DFT results

Calculations on VSr2O4F in Pc with DFT-r2SCAN yield a volume of 16 Å³/atom.
With DFT-r2SCAN, we obtain for potassium tin telluride (K3SnTe3) in C2/m a volume of 41 Å³/atom. In the lab, K3SnTe3 (P21/c) shows a volume of 40.08 Å³/atom (diffraction).
Calculations on hafnium aluminum phosphide (Hf6AlP2) in P4/ncc with r2SCAN+rVV10 yield a volume of 18 Å³/atom.
With DFT-r2SCAN, we obtain for TaIrSi in Pnma a volume of 15 Å³/atom. When it is measured, the volume is 14.64 Å³/atom (diffraction).
With r2SCAN+U, we obtain for Zn2VO(PO4)2 in I4cm a volume of 13 Å³/atom. Measurements on it find a volume of 12.85 Å³/atom (293 K, diffraction).
With r2SCAN+U+rVV10, we obtain for sodium manganese vanadium oxide (NaMnVO4) in Pnma a volume of 12 Å³/atom. Experiment gives it a volume of 12.49 Å³/atom (293 K, diffraction).
With DFT-r2SCAN, we obtain for NiIn4C2 in P-3 a volume of 20 Å³/atom.
With DFT-r2SCAN, we obtain for palladium boride (Pd3B2) in Pbcn a volume of 12 Å³/atom.